Simulation summary

FeCr2O4 (Fd-3m)
functional: PBE0
theoretical band gap E_g: 3.90 eV
measured: FeCr2O4 (Fddd): band gap 2.5 eV (single crystal, 10 K, optical conductivity onset from reflectivity)

bixbyite-type S3Tm2
functional: optB86b-vdW
remark: 4f levels left out
theoretical band gap E_g: 2.19 eV
measured: S3Tm2 (cubic): band gap 2.43 eV

zircon-type LuPO4 (I41/amd)
functional: r2SCANh
theoretical band gap E_g: 7.87 eV
measured: optical gap 8.6 eV (host exciton creation energy)

Ba3Er2P4S16 (Pbcn)
functional: RPBE
remark: 4f levels left out
theoretical band gap E_g: 2.53 eV

iron vanadium oxide FeV2O4 (Fd-3m)
functional: HSE
theoretical band gap E_g: 2.17 eV

cesium arsenide Cs3As (P6_3cm)
functional: r²SCAN
theoretical band gap E_g: 0.31 eV

BaLa2In2Se7 (Pbam)
functional: HSE
theoretical band gap E_g: 1.61 eV

rubidium gold chloride RbAuCl4 (C2/c)
functional: RPBE
theoretical band gap E_g: 1.98 eV
measured: optical gap 2.37 eV (layered ABX4 type, monoclinic, powder absorption spectroscopy)

eulytite-type Bi4Ge3O12, r2SCAN-optimized structure
functional: B3LYP
theoretical band gap E_g: 5.34 eV
measured: band gap 4.1 eV (eulytite, 298 K, approximate value)

tantalum nickel sulfide Ta2NiS5 (Cmcm)
functional: PBE0
theoretical band gap E_g: 1.24 eV
measured: band gap 0.3 eV (single crystal, 15 K, electronic Raman scattering)

neodymium telluride NdTe2 (P4/nmm)
functional: r2SCAN+D3
remark: 4f levels left out
theoretical band gap E_g: 0.00 eV
measured: band gap 0.48 eV

zincblende HgSe
functional: r2SCAN+D3
theoretical band gap E_g: 0.00 eV
measured: band gap 0.0 eV (zero-gap material)

hexagonal Ce2O3
functional: HSEsol
theoretical band gap E_g: 2.58 eV
measured: band gap 2.4 eV

bismuth titanium oxide Bi12TiO20 (I23), r2SCAN-optimized structure
functional: HISS
theoretical band gap E_g: 4.04 eV
measured: band gap 3.1 eV (sillenite, single crystal)

NbS2Cl2 (C2/m)
functional: r2SCANh
theoretical band gap E_g: 2.42 eV
measured: band gap 1.89 eV (single crystal, 298 K, indirect, optical absorption)

chalcopyrite GaLiTe2 (I-42d), r2SCAN+rVV10 optimized structure
functional: HSE
theoretical band gap E_g: 2.50 eV
measured: band gap 2.31 eV (chalcopyrite)

BaZnF4 (Cmc21)
functional: B3LYP
theoretical band gap E_g: 7.12 eV

nickel tungsten oxide NiWO4 (P2/c)
functional: MS2
theoretical band gap E_g: 2.13 eV
measured: band gap 3.0 eV (monoclinic wolframite, powder, 300 K, optical absorption)

perovskite RbMnF3 (Pm-3m)
functional: r2SCAN0
theoretical band gap E_g: 6.82 eV

tetragonal Br5CsPb2 (I4/mcm), r2SCAN+rVV10 optimized structure
functional: GLLB-SC
theoretical band gap E_g: 5.08 eV
measured: optical gap 3.54 eV (tetragonal layered, powder, solid-state electronic absorption)

rocksalt SrTe
functional: r2SCAN, corrected for spin-orbit coupling
theoretical band gap E_g: 1.90 eV
measured: smallest direct gap 3.6 eV (optical spectroscopy)

BiCu3O2(SeO3)2Cl (Pmmn)
functional: r2SCANh
theoretical band gap E_g: 2.50 eV

monoclinic O3W (P2_1/c), r2SCAN-optimized structure
functional: G0W0@PBE
theoretical band gap E_g: 3.01 eV
measured: band gap 2.7 eV (indirect)

B5BaKO9 (P2_1/c), r2SCAN-optimized structure
functional: G0W0@r2SCAN
theoretical band gap E_g: 8.21 eV

dysprosium vanadium oxide DyVO4 (I4_1/amd)
functional: optB88-vdW
remark: 4f levels left out
theoretical band gap E_g: 2.88 eV
measured: optical gap 3.72 eV (roughly, at an unstated temperature, by diffuse reflectance, on a polycrystal)

permingeatite (Cu3SbSe4)
functional: SCAN
theoretical band gap E_g: 0.00 eV
measured: band gap 0.31 eV (298 K)

B3Cd4GdO10 (Cm)
functional: r2SCAN0
theoretical band gap E_g: 4.87 eV

RbPb2Br5 (I4/mcm), on the r2SCAN+rVV10 structure
functional: LC-ωPBE
theoretical band gap E_g: 8.42 eV
measured: optical gap 3.51 eV (tetragonal layered, powder, optical absorption spectroscopy)

α-La2S3
functional: HSEsol
theoretical band gap E_g: 1.57 eV
measured: La2S3 (phase not stated): band gap 2.7 eV

cesium gadolinium zinc telluride CsGdZnTe3 (Cmcm), r2SCAN+rVV10 optimized structure
functional: HSE
theoretical band gap E_g: 2.11 eV
measured: band gap 2.13 eV (single crystal, single-crystal optical absorption)

lanthanum telluride La3Te4 (I-43d)
functional: B3LYP
theoretical band gap E_g: 0.00 eV

Cs3Sb2Br9 (P-3m1)
functional: GGA-PBEsol
theoretical band gap E_g: 1.75 eV
measured: optical gap 2.31 eV (layered vacancy-ordered perovskite, powder, UV-vis reflectance)